Calculated properties

[PET-OMAD-S+D3(BJ) (machine-learned potential)] hexagonal N (#194), uniaxially strained by +4.5% along [112̄0] (remark: doubtful: it relaxed to a cell whose proportions differ from the given one's by over 8%): volume = 25.5 Å³/atom
[GGA-PBEsol] tetragonal GeSe₂ (#122), (110) in-plane biaxial strain of -1.5%: volume = 26.5 Å³/atom
[PBEsol+D3(BJ)] trigonal LaLi₂AgP₂ (#164), uniaxially strained by +1.5% along [0001]: volume = 16.9 Å³/atom
[MACE-MPA-0 (machine-learned potential)] HfTi2C3 (P3m1): volume = 14.0 Å³/atom
[HSE] tetragonal SnCuAu₂ (#123): volume = 17.7 Å³/atom
[r²SCAN] Zr4InN2S (P-6m2): volume = 16.2 Å³/atom
[MACE-MPA-0 (machine-learned potential)] monoclinic ordered Al₀.₂₅Ga₀.₇₅As₀.₅Sb₀.₅ (#5): volume = 26.5 Å³/atom
[GGA-PBEsol] tetragonal TlRb₃Cl₄ (#139), (100) in-plane biaxial strain of -3%: volume = 32.3 Å³/atom
[HSE06+D3] orthorhombic Sb₂Se₃, (010) in-plane biaxial strain of -3%: volume = 26.3 Å³/atom; vs experiment: unstrained Sb2Se3 (Pnma): volume = 27.09 Å³/atom (diffraction)
[MS1] MgBeZn2S4 (P3m1): volume = 19.3 Å³/atom
[optPBE-vdW] orthorhombic Zn₂Pt₂La (#69): volume = 20.1 Å³/atom
[r²SCAN+rVV10] orthorhombic MnV₂Ti (#71): volume = 13.1 Å³/atom
[MS-B86bl] orthorhombic TaZrCo₄Si₄ (#65), (001) in-plane biaxial strain of -0.8%: volume = 12.7 Å³/atom
[optB86b-vdW] tetragonal ordered Hf₀.₅Ti₀.₅RhAs (#115): volume = 17.6 Å³/atom
[SevenNet-l3i5 (machine-learned potential)] tetragonal Ru₆WNbSi₄ (#139): volume = 13.9 Å³/atom
[HSE] orthorhombic PtAu₂ (#71): volume = 16.7 Å³/atom
[r²SCAN+D3(BJ)] cubic HfK₂TeO₆ (#225), uniaxially strained by +1.2% along [001]: volume = 12.8 Å³/atom
[r²SCAN] zinc-blende BP (#216), uniaxially strained by -1% along [110]: volume = 11.5 Å³/atom; vs experiment: unstrained BP (F-43m): volume = 11.68 Å³/atom (diffraction)
[vdW-DF3-opt2] Sr2PbO4 (I4/mmm): volume = 16.2 Å³/atom; vs experiment: Sr2PbO4 (Pbam): volume = 15.47 Å³/atom (diffraction)
[HSE] orthorhombic AgAuBaGe₂ (#22): volume = 22.9 Å³/atom
[PET-OMAD-S (machine-learned potential)] monoclinic ordered In₀.₂₅Ga₀.₇₅N (#8): volume = 12.4 Å³/atom
[r²SCAN+SOC] In2B4As3Sb3 (P3m1): volume = 20.5 Å³/atom
[LDA] rhombohedral AgAu (#166): volume = 16.3 Å³/atom
[rVV10] Ti3Te4 (R-3m): volume = 26.4 Å³/atom
[optB88-vdW] monoclinic ordered V₂In₀.₅Ga₀.₅ (#12): volume = 15.2 Å³/atom
[r²SCAN+D3(BJ)] hexagonal RuY (#194): volume = 22.6 Å³/atom
[BEEF-vdW] Mg2ZrZn6 (P6/mmm): volume = 17.5 Å³/atom
[rVV10] rhombohedral Pb₂TeI₂ (#166): volume = 40.0 Å³/atom
[MACE-MPA-0 (machine-learned potential)] monoclinic Ga₄PNAs₂ (#6): volume = 19.7 Å³/atom
[r²SCAN] Ga2AlP3 (I-4m2), +1.5% biaxial strain in the (001) plane: volume = 20.6 Å³/atom
[r²SCAN+SOC] Na2Ag2Br3I (P4/mmm): volume = 26.6 Å³/atom
[GGA-PBEsol] tetragonal GaCo₂Ti (#139): volume = 11.9 Å³/atom; vs experiment: GaCo2Ti (Fm-3m): volume = 12.50 Å³/atom (diffraction)